DFT results

Task: estimate the PET-MAD-S 1.6 (machine-learned potential) result for tetragonal tin mercury selenide (SnHgSe2) [I-42d].
Answer: volume 33.9 Å³/atom

Q: What does DFT-PBEsol give for orthorhombic terbium palladium carbide (TbPdC2) [Amm2]?
A: The volume is 13.4 Å³/atom.

Q: What does DFT-r2SCAN give for Hf3TiBi2As2 [P3m1]?
A: The volume is 21.8 Å³/atom.

Task: estimate the r2SCAN+D3(BJ) result for PtN2O2 [R-3m] (+1.2% uniaxial strain along [1-100]).
Answer: volume 13.5 Å³/atom

Q: What does DFT-PBEsol give for Ba2IrCuO6 [I4/m]?
A: The volume is 13.1 Å³/atom.

Q: What does DFT-PBEsol give for tetragonal intermetallic TaAg5Zn4 [P4/mmm]?
A: The volume is 15.5 Å³/atom.

Q: What does DFT-r2SCAN give for orthorhombic vanadium tungsten oxide (VW3O8) [Imm2]?
A: The volume is 10.9 Å³/atom.

Q: What does PET-OMat-S (machine-learned potential) give for rhombohedral hafnium niobium oxide (Hf3Nb2O10) [R-3m]?
A: The volume is 10.8 Å³/atom.

Task: estimate the DFT-r2SCAN result for tetragonal hafnium vanadium antimonide (HfVSb) [I4/mmm] (+0.5% biaxial strain in the (110) plane).
Answer: volume 19.3 Å³/atom

Q: What does CHGNet 0.3.0+D3(BJ) (machine-learned potential) give for triclinic C8H22N2O20 [P-1] (at 4.5 GPa)?
A: The volume is 7.3 Å³/atom.
Measurements on C8H22N2O20 (P-1) at ambient pressure find a volume of 9.01 Å³/atom (298 K, diffraction).

Q: What does DFT-PBEsol give for cubic caesium manganese chloride?
A: The volume is 25.1 Å³/atom.
In experiments on CsMnCl3 (R3m), the volume is 28.11 Å³/atom (diffraction).

Q: What does optB88-vdW give for tetragonal intermetallic MoCu2 [I4/mmm]?
A: The volume is 13.2 Å³/atom.

Q: What does DFT-PBEsol give for Ga2Al8P4Sb5As [C2] (+2% biaxial strain in the (001) plane)?
A: The volume is 25.2 Å³/atom.

Task: estimate the DFT-PBEsol result for pyrite-type palladium diselenide (at 10 GPa).
Answer: volume 17.9 Å³/atom
Experimentally, PdSe2 (Pbca) at ambient pressure has a volume of 21.20 Å³/atom (diffraction).

Task: estimate the DFT-HSE06 result for Al6S2OSe6 [Imm2].
Answer: volume 24.1 Å³/atom

Q: What does DFT-PBEsol give for hexagonal trinickel nitride [P6_322] (-1% uniaxial strain along [11-20])?
A: The volume is 9.5 Å³/atom.